Mg3Be4Te7 (space group P3m1, #156) by r2SCAN meta-GGA → average volume per atom 24.9 Å³ per atom
ThHf2ZrN4 (space group R-3m) by r2SCAN meta-GGA → total magnetic moment per atom 0.00 Bohr magnetons per atom
CsTe4 (space group P21/c, #14), point defect H(i) by r2SCAN+rVV10 → interstitial hydrogen binding energy -0.73 eV, relaxation volume of one H interstitial 25.6 Å³, H-induced change in net cell magnetic moment (one atom added) 0.00 μ_B
Sc2CoSi2 (space group C2/m, #12) by r2SCAN meta-GGA (remark: the magnetic order is undecided) → maximum on-site magnetic moment 0.70 μ_B, magnetization 0.06 T, Fermi-level spin polarization magnitude 36 %, energy by which FM order is favored over the best competing order -2 meV per magnetic atom
GaAsO4 (gallium arsenate) (space group P21/c, #14) by G0W0 with spin-orbit coupling → calculated bandgap 5.64 eV
SrAl2O4 (strontium aluminate) (space group P21/m, #11) by PBE0 → calculated Eg^dir 7.20 eV, density 4.41 g/cm³, energy above the lowest-energy combination of other phases 61 meV atom⁻¹; vs lab value: SrAl2O4 (P21): band gap 6.5 eV
Mg2Ti6C7 (space group Fm-3m, #225), point defect H(i) by r2SCAN meta-GGA → interstitial hydrogen binding energy 1.12 eV, relaxation volume of one H interstitial -0.3 Å³, H-induced change in net cell magnetic moment (one atom added) 0.01 μ_B
B2AsP (space group I-42d), (102) surface by r2SCAN meta-GGA → surface energy σ 1.83 J m⁻²
Ni8RhGa (space group Cmmm, #65) by r2SCAN meta-GGA → density 9.53 g/cm³, energy above the lowest-energy combination of other phases 43 meV atom⁻¹, atomisation energy per atom 4.66 eV atom⁻¹, density of states at the Fermi level 0.84 per eV per atom
MgInSbTe (space group Pmn21, #31) by r2SCAN meta-GGA → modulus of elasticity in shear 17 GPa, tensile modulus 45 GPa
Be3WN4 (1 2 0) surface (space group Pmn21, #31) by r2SCAN meta-GGA → surface energy σ 1.09 J m⁻²
Zr3Al (space group Pm-3m) by r2SCAN meta-GGA → modulus of elasticity in shear 59 GPa, tensile modulus 149 GPa; vs lab value: Young's modulus 135 GPa (L1_2)
orthorhombic triiron boride by r2SCAN meta-GGA → formation energy per atom -0.16 eV atom⁻¹
Sr6ScAl(BO3)6 (space group R-3, #148) by HSE06 hybrid DFT → calculated bandgap 6.89 eV
Ni37Os2O40 (space group P-1) by r2SCAN+U → formation energy per atom -1.16 eV atom⁻¹
Ca6Sc15Th2HfO32 (1 0 1) surface (space group Pm, #6) by r2SCAN meta-GGA → surface energy σ 1.23 J m⁻²
NbOsSb (space group F-43m, #216), point defect V(Nb)⁰ by r2SCAN meta-GGA → vacancy formation energy of the least electronegative element 4.16 eV, change in total supercell magnetisation on introducing a vacancy 1 μ_B
Pd4AgHg3 (1 0 0) surface (space group P4/mmm, #123) by r2SCAN meta-GGA → surface energy σ 1.17 J m⁻²
LaGdSiO5 (space group P21/c) by a calculation of Ce³⁺'s light (PBEsol ΔSCF and a learned potential's force constants) → linewidth of each of the two Ce(III) emission sub-bands at 300 K 319 meV
PbZrO4 (space group P2/c), (010) surface by r2SCAN meta-GGA → IP 7.24 eV
CoOsP (space group Pnma, #62) by r2SCAN meta-GGA → total magnetic moment per atom 0.52 Bohr magnetons per atom
NaTlCu12Al16Th2O48 (0 1 0) surface (space group Cmmm, #65) by r2SCAN meta-GGA → electron work function 4.37 eV
cinnabar-type mercury telluride by HSE06+D3 → average volume per atom 29.2 Å³ per atom; vs lab value: HgTe (F-43m): volume 34.01 Å³/atom (diffraction)
ordered AlAs0.2P0.8 (5 1 0) surface (space group Cmc21, #36) by r2SCAN+rVV10 → surface energy σ 1.01 J m⁻²